Simulation summary

compound; symmetry; system; functional; remark; computed band gap Eg [eV]; experiment
rock-salt NaF; Fm-3m; -; WC; -; 6.47; band gap 11.6 eV (NaCl structure)
tantalum nitride(101̄0) slab; P6₃/mmc; slab thickness = 10.0 Å; DFT-PBEsol; -; 0.00; bulk TaN (ε, hexagonal, P-62m): band gap 0 eV (a metal, no gap)
Mg3Sc; Pm-3m; -; DFT-PBEsol; -; 0.00; -
molybdenum sulfide selenide; -; 2D sheet; HSE06@PBE; -; 2.03; -
yttrium phosphate; -; slab model of the (100) surface, ~10 Å thick; WC; -; 5.02; -
InGaAlP₃(0 1 0) slab; Imm2; slab thickness = 6.0 Å; HSE06@PBE; -; 1.12; -
ordered NiGe₀.₅Si₀.₅(1 0 0) slab; Pmn2₁; slab thickness = 6.7 Å; DFT-PBEsol; -; 0.00; -
ordered Al₀.₅In₀.₂₅Ga₀.₂₅Se; -; 2D sheet; PBE+D3(BJ); -; 2.02; -
Zr₃Cu₂Pd₂Si₂; Amm2; -; DFT (LDA); -; 0.00; -
zinc-blende cadmium sulfide(1 1 0) slab; F4̄3m; slab thickness = 12.4 Å; PBE+D3; -; 1.68; bulk CdS (sphalerite, F-43m): band gap 2.42 eV (298 K)
gold(III) oxide(0 1 0) slab; Fdd2; slab thickness = 12.8 Å; HSE06@PBE; doubtful: the step to a band edge, which was taken from another method's bands, may not hold here; 1.14; -
gray tin (tin); -; (1 1 0)-oriented surface, 7.1 Å slab, dangling bonds saturated with H; DFT (LDA); -; 0.75; bulk Sn (α, Fd-3m): band gap 0.0 eV (0 K)
TiWCP(112̄0) slab; R3m; slab thickness = 9.4 Å; DFT-PBEsol; -; 0.00; -
InGaAlAs₃; Imm2; -; HSE06@PBE; -; 0.96; -
WSnS3Se; -; sheet; DFT-HSE06; -; 0.00; -
HCdOCl; P6₃mc; -; DFT (LDA); -; 2.19; -
trigonal tellurium; P3₁21; -; DFT-PBEsol; doubtful: the gap is so narrow that the bands may be crossed or inverted; 0.08; band gap 0.33 eV (hexagonal)
hcp aluminum(101̄0) slab; P6₃/mmc; slab thickness = 4.9 Å; DFT-PBEsol; -; 0.00; bulk Al (phase not stated): band gap 0 eV (a metal, no gap)
PdAl₂; -; slab model of the (111) surface, ~14 Å thick; DFT-PBEsol; -; 0.00; -
Pb₃CdSeSTe₂; P1; -; HSE06@PBE; -; 0.91; -
ZnCdTi₃O₈; R3m; -; DFT-HSE06; -; 3.56; -
MgO; Fm-3m; (001) surface, 8.5 Å film; SCAN; -; 4.22; bulk MgO (rocksalt, Fm-3m): band gap 7.67 eV (direct)
ordered W₀.₅Mo₀.₅(0 0 1) slab; P2₁/m; slab thickness = 15.6 Å; DFT (LDA); -; 0.00; -
ordered Na₀.₅Li₀.₅Cl(1 1 0) slab; P4/mmm; slab thickness = 5.4 Å; DFT-HSE06; -; 6.63; -
RbK₅Cl₆(0 1 0) slab; C2/m; slab thickness = 20.0 Å; HSE06@PBE; -; 5.68; -
germanium dioxide; -; slab model of the (001) surface, approximately 7 Å thick, with W on the outermost Ge sites; WC; -; 0.00; -
wurtzite boron phosphide(101̄0) slab; -; slab thickness = 16.5 Å; PBE+D3(BJ); -; 0.42; bulk BP (adamantine, F-43m): band gap 2.0 eV (300 K)
monteponite (cadmium oxide); -; (1 1 0)-oriented surface, slab thickness = 11.8 Å; DFT-r2SCAN; -; 0.00; bulk CdO (Fm-3m): optical gap 2.1 eV (mostly optical data, may exceed electronic gap)
Ti; Fm-3m; (001) surface, 8.1 Å film; DFT-PBE; -; 0.00; bulk Ti (P63/mmc): band gap 0 eV (a metal, no gap)
InAlO₃(1 0 0) slab; C2/m; slab thickness = 12.8 Å; DFT-HSE06; -; 3.93; -
ordered KNaSi₀.₇₅Ge₀.₂₅As₂; C2; -; DFT-PBE; -; 0.78; -
monoclinic hafnium oxide(0 0 1) slab; P2₁/c; slab thickness = 5.2 Å; DFT-r2SCAN; doubtful: the cells may differ in a second way, such as a distortion that only some of them made, so their differences needn't come from the stated change; 4.82; bulk HfO2 (P21/c): band gap 5.9 eV